First-principles data

lithium chloride (LiCl) (P6₃mc) was studied in rSCAN, where its volume equals 20.6 Å³/atom. In experiments on LiCl (Fm-3m), the volume is 17.00 Å³/atom (diffraction).

Within PET-MAD-S 1.6 (machine-learned potential), tetranickel nitride (Ni₄N) (P4̄3m) (-1% isotropic strain within the (001) plane) is found to have a volume of 10.4 Å³/atom.

Within PET-OMat-S (machine-learned potential), TiNbC₂ (P6₃mc) is found to have a C11 of 225.8 GPa, a C12 of 287.2 GPa, a C13 of 86.42 GPa, a C33 of 309.4 GPa and a C44 of 85.51 GPa.

A sheet of PbBi2Se4 (+2% uniaxial strain in its plane, at right angles to a shortest lattice vector) was studied in r²SCAN, where its ionization energy equals 6.20 eV.

Within LDA, BAl₃As₄ (Amm2) (+1.5% isotropic strain within the (100) plane) (remark: doubtful: the gap is so narrow that the bands may be inverted) is found to have an electron band mass of 0.10 mₑ.

TaNbN2 (P-6m2) (+1% biaxial strain in the (0001) plane) was studied in LAK, where its calculated bandgap energy equals 0.00 eV.

InVSe₄ (P2₁/c) (ISPIN = 1) was studied in WC, where its electronic density of states near the Fermi level (within about 0.4 eV) equals 0.689 states/eV per atom.

Mn₂FeTe₃ (R3̄c) (+1.5% isotropic strain within the (0001) plane) was studied in GGA-PBEsol, where its out-of-plane strain ε⊥ for the (0001) orientation equals -0.122 %.

Hf2TaTiO8 (Pm) was studied in GGA-PBEsol, where its volume equals 10.8 Å³/atom.

Within PBE+D3(BJ), bismuth(III) sulfide (Bi₂S₃) (R3̄m) (in the unit cell of Bi₂Se₃) (remark: doubtful) is found to have a direction-averaged hole mass mh (harmonic mean) of 0.722 mₑ.

Within GGA-PBE, SnPtS₄ (P3̄m1) is found to have an electron band mass of 0.41 mₑ.

Within GGA-PBEsol, HfSn₂GeO₈ (Pm) is found to have a polycrystalline transverse sound velocity of 2.605 km s⁻¹ and a ΘD (elastic) of 371.8 K.